Calculated properties

LiTl [Fd-3m], on the lattice of LiCd | DFT-LDA (remark: doubtful) | mean Fermi velocity: 8.857 10⁵ m/s
MnAuSb [F-43m], on the lattice of MnPtSb | DFT (PBEsol) | mean distance to the nearest neighbour: 2.659 Å | mean distance from the Au site to its 8 nearest neighbours: 2.659 Å
trigonal gallium aluminum nitride Ga2AlN3 [P3m1, No. 156], under 12 GPa | HSE06@PBE | computed band gap: 4.13 eV [observed: Ga2AlN3 (alloy, P63mc): band gap = 4.09 eV (film, photoluminescence peak)]
rhombohedral CaLi2O6Si2 [R-3, No. 148] | MACE-MPA-0 (machine-learned potential) | formation energy: -2.57 eV per atom
tetragonal intermetallic WMo5 [P4/mmm, No. 123], -0.8% uniaxial deformation along [001] | DFT (PBEsol) | density of states within about 0.2 eV of the Fermi level: 0.556 states/eV per atom | energy relative to the unstrained cell: 1.302 meV/atom | uniaxial stress, positive in tension: -3.307 GPa
monoclinic ordered Mg0.25Hg0.75Se [Pm, No. 6] | DFT (PBEsol) | bulk modulus: 50 GPa
TiTaNbN3 [P3m1] | PET-OMat-S (machine-learned potential) | elastic constant C44: 159.3 GPa | Poisson's ratio (Hill average): 0.334 | longitudinal speed of sound in a polycrystal: 6.639 km/s | transverse speed of sound in a polycrystal: 3.317 km/s | elastic Debye temperature: 506.0 K [observed: TiTaNbN3 (alloy, Fm-3m): Debye temperature = 673 K (calorimetric, T^3 term of low-temperature heat capacity)]
monoclinic titanium tantalum nickel silicide TiTaNi2Si4 [P2/m, No. 10] | DFT (PBE) | density: 6.923 g/cm³ | mean distance to the nearest neighbour: 2.440 Å | lattice constant a: 4.504 Å | lattice constant b: 3.458 Å | lattice constant c: 7.062 Å | β of the conventional cell: 90.24 °
trigonal SeSnTe [P-3m1, No. 164], constrained to the WSeTe lattice | PBE+D3(BJ) | mean distance to the nearest neighbour: 2.836 Å | mean distance from the Sn site to its 6 nearest neighbours: 2.909 Å
hexagonal ClNNa4 [P-6m2, No. 187] | vdW-DF (remark: doubtful: it includes the strain energy of another functional's geometry) | formation energy: -0.48 eV per atom
hexagonal intermetallic Zr5CuPb3 [P63/mcm, No. 193] | MACE-MPA-0 (machine-learned potential) | volume: 22.3 Å³ per atom
In3GaSe4 [P3m1], +1% uniaxial strain along [1-100] | PBE+D3(BJ) | energy relative to the unstrained cell: 0.528 meV/atom | uniaxial stress, positive in tension: 0.611 GPa
tetragonal yttrium scandium gallium nitride YSc2GaN4 [I4/mmm, No. 139] | PBE0 | computed smallest direct gap: 2.232 eV
tetragonal intermetallic RuFe2Ni [P4/mmm, No. 123], +1% uniaxial deformation along [001] | r2SCAN meta-GGA | net magnetic moment: 1.90 μB per atom
monoclinic As4In6PSb [Pm, No. 6] | DFT (PBE) | computed band gap: 0.00 eV
TiIn [Pm-3m], on the lattice of HfIn | vdW-DF-cx (remark: without LO-TO splitting) | highest zone-center phonon frequency: 171 cm⁻¹
rhombohedral titanium tantalum silicide TiTaSi2 [R-3m, No. 166] | DFT (PBE) (remark: without LO-TO splitting) | highest zone-center phonon frequency: 380 cm⁻¹
monoclinic Nb3S7TaTe [Cm, No. 8] | r2SCAN+D3(BJ) | density of states within about 0.4 eV of the Fermi level: 0.599 states/eV per atom
hexagonal chromium diboride (CrB2) [P63/mmc, No. 194] | MACE-MPA-0 (machine-learned potential) | shear modulus (Hill average): 215.1 GPa | Young's modulus (Hill average): 527.9 GPa | elastic constant C11: 597.1 GPa | elastic constant C12: 171.6 GPa | elastic constant C13: 171.8 GPa | elastic constant C33: 682.1 GPa [observed: CrB2 (P6/mmm): shear modulus = 175 GPa (single crystal, 300 K, rectangular parallelepiped resonance), Young's modulus = 540 GPa]
PbSi2Ge3 [I-4m2] | MACE-MPA-0 (machine-learned potential) | volume: 24.6 Å³ per atom
InSSbTe2, two-dimensional crystal, constrained to the BiSbSTe2 lattice | LAK (remark: doubtful) | ionization potential: 5.92 eV
rhombohedral silver(I) nitrate (AgNO3) [R3c, No. 161], -1% uniaxial deformation along [0001] | DFT (PBEsol) | volume: 12.6 Å³ per atom [observed: unstrained AgNO3 (Pbca): volume = 12.97 Å³/atom (diffraction)]
rhombohedral lanthanum yttrium nitride LaY4N5 [R-3m, No. 166], biaxial ε∥ = +1%, (0001) plane | PET-MAD-S 1.6 (machine-learned potential) | volume: 15.6 Å³ per atom
trigonal lithium copper iodide Li2CuI3 [P-3m1, No. 164] | PET-OMat-S (machine-learned potential) | formation energy: -0.86 eV per atom
cubic intermetallic MgPd3 [Pm-3m, No. 221], constrained to the MgAg3 lattice | SCAN (remark: doubtful) | mean Fermi velocity: 2.973 10⁵ m/s
eitelite C2MgNa2O6 | DFT (PBE) | mean electron effective mass: 1.17 electron masses
orthorhombic nickel germanide (NiGe) [Pmmn, No. 59] | r2SCAN meta-GGA | density of states within about 0.2 eV of the Fermi level: 0.303 states/eV per atom | mean Fermi velocity: 5.998 10⁵ m/s
perovskite cesium calcium fluoride | DFT-LDA | lowest optical phonon at the zone centre (negative if imaginary): 95.61 cm⁻¹
cubic hafnium mononitride (HfN) [Fm-3m, No. 225], constrained to the TiN lattice | DFT (PBEsol) | density of states within about 0.2 eV of the Fermi level: 0.238 states/eV per atom | mean Fermi velocity: 13.10 10⁵ m/s | shear modulus (Hill average): 275.0 GPa | Young's modulus (Hill average): 723.4 GPa | elastic constant C11: 1504 GPa | elastic constant C12: 227.1 GPa [observed: unstrained HfN (NaCl type, Fm-3m): Young's modulus = 464 GPa; unstrained HfN (cubic, Fm-3m): shear modulus = 202 GPa]
monoclinic GeO7Sc2Si [C2/m, No. 12], C2/m site ordering, fraction of unlike pairs = 100% | DFT-LDA (remark: doubtful) | hole mass (harmonic mean over directions): 2.696 m_e
spinel zinc thiochromite [Fd-3m, No. 227] | DFT (PBE) (remark: doubtful: the gap is so narrow that the bands may be crossed or inverted) | computed band gap: 0.13 eV
cubic cobalt monogermanide (CoGe) [Pm-3m, No. 221] | PET-OMat-S (machine-learned potential) (remark: without LO-TO splitting) | highest zone-center phonon frequency: 169 cm⁻¹